Compound  Symmetry  System  Method  Remark  Result  expt.
hexagonal KLuO₂  P6₃/mmc  neutral H interstitial, supercell of 32 atoms  RS-DDH  -  calculated maximum gap around the Fermi energy 4.023 eV; calculated highest occupied to lowest unoccupied eigenvalue gap 1.642 eV; cell spin magnetic moment 1 μ_B; largest local magnetic moment (spin contribution) 0.100 μ_B  -
CdGeP₂ chalcopyrite  -  Br on the P site, 1 out of 16  hybrid DFT (HSE06)  -  calculated maximum gap around the Fermi energy 0.933 eV; calculated highest occupied to lowest unoccupied eigenvalue gap 0.933 eV  undoped CdGeP2 (I-42d): band gap = 1.8 eV
HfGeO4  I41/a  -  HSEsol  -  calculated maximum gap around the Fermi energy 6.069 eV; calculated highest occupied to lowest unoccupied eigenvalue gap 6.069 eV  -
rhombohedral KTlI₂  R3̄m  Pb on the Tl site, 1 out of 7  hybrid DFT (HSE06)  -  calculated maximum gap around the Fermi energy 2.741 eV; calculated highest occupied to lowest unoccupied eigenvalue gap 0.845 eV; cell spin magnetic moment 1 μ_B  -
monoclinic SiSe₂  P2₁/c  W on the Si site (site 2 of 2), 1 out of 8  HSE06+D3(BJ)  doubtful: this method may have relaxed the cell to another structure than the given one  calculated maximum gap around the Fermi energy 0.933 eV; calculated highest occupied to lowest unoccupied eigenvalue gap 0.933 eV  undoped SiSe2 (phase not stated): band gap = 2.4 eV
tetragonal SnGe₂Si₅  I4̄2m  neutral Si on the Ge site, supercell of 32 atoms  SCAN0  -  calculated maximum gap around the Fermi energy 1.810 eV; calculated highest occupied to lowest unoccupied eigenvalue gap 1.810 eV  -
cubic NaBa₄B₃N₆  Im3̄m  Sr on the Ba site, 1 out of 16  N12  -  calculated maximum gap around the Fermi energy 2.203 eV; calculated highest occupied to lowest unoccupied eigenvalue gap 2.203 eV  -
orthorhombic CdZnSSe  Pmn2₁  As on the Se site, 1 out of 8  hybrid DFT (HSE06)  -  calculated maximum gap around the Fermi energy 1.893 eV; calculated highest occupied to lowest unoccupied eigenvalue gap 0.000 eV  Cd0.5Zn0.5S0.5Se0.5 (wurtzite, P63mc): band gap = 2.43 eV (film, 300 K, optical transmission)
monoclinic Cd₅ZnS₅Se  Cm  neutral Cd-site vacancy (site 2 of 5), supercell of 36 atoms  r2SCAN+D4  -  calculated maximum gap around the Fermi energy 1.730 eV; calculated highest occupied to lowest unoccupied eigenvalue gap 0.000 eV  -
monoclinic Mg₄Al₂Ta₂SeN₇  Cc  intermediate defect pair  DFT-PBEsol  -  calculated maximum gap around the Fermi energy 2.633 eV; calculated highest occupied to lowest unoccupied eigenvalue gap 0.000 eV  -
orthorhombic InAsS₃  Pnma  Bi on the As site, 1 out of 8  r2SCAN+D4  -  calculated maximum gap around the Fermi energy 1.047 eV; calculated highest occupied to lowest unoccupied eigenvalue gap 1.047 eV  -
orthorhombic perovskite CaTiO₃  -  H on the O site (5-fold site), 1 out of 24  BEEF-vdW  -  calculated maximum gap around the Fermi energy 2.599 eV; calculated highest occupied to lowest unoccupied eigenvalue gap 0.000 eV  CaTiO3 (Pnma): band gap = 3.4 eV (n-type)